Hg₅S₄Se (#44) / Stillinger-Weber (force field) / minimum optical phonon frequency ω_min at the Γ point (imaginary modes negative) 43.27 cm^-1
Cd₃SeTe₂ (#156) / PBEsol / volume per atom 32.2 Å^3/atom
MgCd4S5 (I-4m2) / PBEsol / density 4.330 g/cm³ / mean distance to the closest neighbouring atom 2.502 Å / lattice parameter a 4.106 Å / lattice constant c 28.85 Å / avg. NN distance at the S site (4 neighbors) 2.510 Å
RuNiSi₂ (#123), P = 6 GPa / PBEsol / calculated band-gap energy 0.00 eV
GePb₃ (#115), P = 1 GPa / PBE+D3(BJ) (remark: doubtful) / average electron speed at the Fermi level 5.703 10⁵ m/s
NbCoSi (#189) / r2SCAN / lattice parameter a 6.156 Å / lattice constant c 3.632 Å / density 7.519 g/cm³ / mean distance to the closest neighbouring atom 2.434 Å / shortest Si–neighbor distance in the first coordination shell 2.364 Å / maximum first-shell Si–neighbour separation r_max 2.591 Å
W₃VS₇Se (#156), +2% (0001) biaxial strain, out-of-plane dimension fixed / PBE+D3(BJ) / net magnetization 0.06 μ_B/atom
aluminum nitride (AlN) (#194), initially NiAs-type / GW (G₀W₀@PBE) / calculated lowest direct band-gap energy E_dir 6.555 eV; vs expt.: AlN (F-43m): smallest direct gap 5.93 eV (film, spectroscopic ellipsometry)
antifluorite beryllium carbide, uniaxial strain ε = -2.25% along [111] / HSE06@PBE / calculated lowest direct band-gap energy E_dir 4.896 eV
cubic sodium tantalate, +1.5% shear deformation between [110] and [001] / vdW-DF-C09 / directional harmonic mean hole mass ⟨1/mh*⟩⁻¹ 1.587 m0 / strain-induced change in total energy 0.711 meV/atom / shear stress τ 1.227 GPa
Cd₂ZnSeTe₂ (#156), +1.5% (0001) biaxial strain, out-of-plane dimension fixed / PBEsol (remark: without LO-TO splitting) / highest-frequency Γ mode without LO–TO splitting 184 cm^-1
La3Pt (P63/mmc) / PBEsol (remark: doubtful) / N(E) within ~0.2 eV of EF 1.349 states/eV per atom
SnSSe (#12), uniaxial strain ε = +2% along [010] / PBE+D3(BJ) / calculated lowest direct band-gap energy E_dir 0.891 eV
TaNbS₈ (#89) / PBE / density 4.623 g/cm³ / mean distance to the closest neighbouring atom 2.277 Å / lattice parameter a 5.549 Å / lattice constant c 6.187 Å / avg. NN distance at the S site (5 neighbors) 2.626 Å
OsRh₃B₈ (#38) / LDA / volume per atom 8.9 Å^3/atom
TaNbO₅ (#6), P = 12 GPa / LDA / volume per atom 11.5 Å^3/atom